Computed values

Ag1 Cs2 F6 K1 (#225) by MS-B86bl -> volume 21.6 Å³/atom [measured: volume = 19.31 Å³/atom (diffraction)]
ThCr2Si2-type BaNi2As2 by CHGNet 0.3.0 (machine-learned potential) -> volume 20.3 Å³/atom
Ca2 Ir1 Ni3 P4 (#115) by PBEsol -> volume 14.4 Å³/atom
Fe3Co2PdNi6 (Pmm2) by HSE12s (remark: doubtful: the cell isn't fully relaxed) -> volume 13.1 Å³/atom
Al1 In1 Pd2 Ta2 (#115) by LDA -> volume 18.2 Å³/atom
Al2 Ni1 (#225) by PBEsol -> volume 14.9 Å³/atom
Au4 Pd2 Ti1 (#12) by EAM (force field) -> volume 16.6 Å³/atom
Ca1 Ge1 O7 Si1 Zr1 (#1), -0.8% biaxial strain in the (001) plane by HSE06 -> volume 12.9 Å³/atom
Ge6 Pt6 Ti1 (#191) by PBEsol -> volume 16.4 Å³/atom
perovskite CdTiO3 (#62) by MACE-MPA-0 (machine-learned potential) -> volume 11.4 Å³/atom [measured: CdTiO3 (Pna21): volume = 11.03 Å³/atom (diffraction)]
Cr1 Si1 (#19) by MACE-MPA-0 (machine-learned potential) -> volume 12.5 Å³/atom [measured: Cr1 Si1 (P213): volume = 12.33 Å³/atom (diffraction)]
F4 H1 Li5 (#166), +1.5% biaxial strain in the (0001) plane by LDA -> volume 7.8 Å³/atom